r²SCAN gives the (20-1) face of monoclinic Os1 Ti5 [C2/m] a surface energy per unit area of 2.23 J/m^2.
r²SCAN predicts that cubic N2 O6 Sr1 [Pa-3] has a cell volume per atom of 13.0 A^3/atom. Experiment gives N2 O6 Sr1 (Pa-3) a volume of 13.29 Å³/atom (173 K, diffraction).
r²SCAN predicts that orthorhombic C1 Ga1 Zr3 [Cmcm] has an electrical resistivity of a square nanowire 8 nm wide at 300 K (r2SCAN, with any SOC correction) of 26.7 uOhm cm, a r2SCAN Drude scattering time τ of electrons at 300 K, including any SOC correction of 8.4 fs, a Ziman resistivity ρ_e-ph at T = 77 K (r²SCAN plus SOC correction, if any) of 5.91 uOhm cm, a plasma frequency (r2SCAN, with any SOC correction) of 3.78 eV, a phonon-limited TCR at 300 K (r2SCAN, including any SOC correction) of 0.377 % per K and a ratio of the resistivity along the least conductive direction to that along the most conductive of 3.77.
r²SCAN predicts that the (331) face of cubic Mo1 Nb3 [Fm-3m] has a surface energy per unit area of 2.61 J/m^2.
HSE06 predicts that orthorhombic Mg1 O3 Ra2 [Immm] has a calculated minimum direct band gap of 2.68 eV.
Eliashberg theory (on r2SCAN's linear response, with PBEsol's spin-orbit correction) predicts that tetragonal Hf1 N1 Ta1 [P4/nmm] has a coherence length ξ of the defect-free superconductor from r2SCAN, with any correction for spin-orbit interaction of 107 nm, a r2SCAN λ⟨ω²⟩ with spin-orbit correction where applied of 577 meV² and a logarithmic moment ω_log of the Eliashberg spectral function at the r2SCAN level, after any spin-orbit correction of 18.9 meV.
r2SCAN+rVV10 gives hexagonal In1 S2 Ta1 [P-6m2] a net magnetic moment μ of 0.00 μB/atom.
phonons at Γ and the response to a field (r2SCAN) predicts that zircon ScVO4 has a static dielectric constant used in AMSET of 17.6 and a polar phonon effective energy ħω_eff of 71 meV.